DFT results

OFR2 gives KRhSe$_2$ (P$\bar{3}$m1) (in the unit cell of KRhS$_2$) a computed min. direct gap of 1.185 eV.
RS-DDH predicts that AlSb (aluminum antimonide) (P4$_2$/mnm) has a computed min. direct gap of 1.464 eV. Measurements on AlSb (zincblende, F-43m) find a smallest direct gap of 2.4 eV.
HSE06 hybrid DFT predicts that KGaO2 (P63/mmc) has a computed min. direct gap of 5.193 eV.
DFT-LDA predicts that BaGa$_2$O$_4$ (barium gallate) (P6$_3$22) has a computed min. direct gap of 3.094 eV.
HSE06 hybrid DFT gives 2H-ScCuO$_2$ (-3% strain along [1$\bar{1}$00], no Poisson relaxation) a computed min. direct gap of 3.699 eV. When unstrained ScCuO2 (3-layer polytype, R-3m) is measured, the optical gap is 3.88 eV (powder, UV-vis absorption spectra).
vdW-DF3-opt2 predicts that Ba$_3$AlO$_4$F (I4/mcm) has a computed min. direct gap of 4.051 eV.
vdW-DF2 gives La$_3$Au$_3$Bi$_2$SbH$_3$ (R3) a computed min. direct gap of 0.525 eV.
r²SCANh gives AuScS2 (R-3m) a computed min. direct gap of 2.951 eV.
HSE06 hybrid DFT predicts that GeBr$_2$ (germanium dibromide) (P2$_1$2$_1$2$_1$) has a computed min. direct gap of 2.506 eV.
DD-r²SCANH predicts that MgZn2S2Se (I-4m2) has a computed min. direct gap of 3.695 eV.
HSE06 hybrid DFT gives tetragonal BaTiN₂ (P4/nmm) a computed min. direct gap of 1.974 eV.
vdW-DF2 gives H$_2$Ba$_2$SOI$_2$ (Cm) a computed min. direct gap of 3.484 eV.
DD-RSH-CAM predicts that Mg$_2$SnGeN$_4$ (Pmn2$_1$) (-1.5% strain along [100], no Poisson relaxation) has a computed min. direct gap of 3.436 eV.
HISS predicts that TlGa$_3$Al$_2$N$_6$ (P3m1) has a computed min. direct gap of 1.845 eV and a m$_h$* (harmonic average over directions) of 0.810 m_0.
mBEEF predicts that Zn$_7$Se$_4$S$_2$Te (Cm) (+5.4% [001]/[010] shear strain) has a computed min. direct gap of 1.502 eV.
DD-RSH-CAM gives PtO$_2$ (platinum dioxide) (R$\bar{3}$m) a computed min. direct gap of 4.479 eV.
HSE06 hybrid DFT gives Cu2ZnGeTe4 (I-4) (-1.5% biaxial strain in the (001) plane) a computed min. direct gap of 0.843 eV, a strain energy E$_s$ of 2.766 meV per atom and an average in-plane stress (tensile positive) of -1.089 GPa.
rMGGAC gives CsKNaSb (P$\bar{3}$m1) (-1.5% [11$\bar{2}$0] uniaxial strain) a computed min. direct gap of 1.287 eV.
HSE06 hybrid DFT gives YNbO$_4$ (yttrium niobate) (P2/c) (at 2.5 gigapascals) a computed min. direct gap of 5.346 eV. As measured, YNbO4 (C2/c) at ambient pressure has a band gap of 4.1 eV (powder, absorption edge and luminescence excitation).
AK13 gives Mg$_2$ZnN$_2$ (I4/mmm) (at 12 gigapascals) a computed min. direct gap of 0.800 eV.
B1WC gives In$_2$GaAlSb$_4$ (R3m) a computed min. direct gap of 0.506 eV.
DFT-LDA predicts that B5N2P2As (Imm2) has a computed min. direct gap of 0.729 eV.
BLYP gives NaLiZrSe$_3$ (C2/m) (+0.8% (001) biaxial strain) a computed min. direct gap of 1.424 eV.
HSE06 hybrid DFT gives Ga$_5$BSb$_6$ (Pmm2) a computed min. direct gap of 0.687 eV.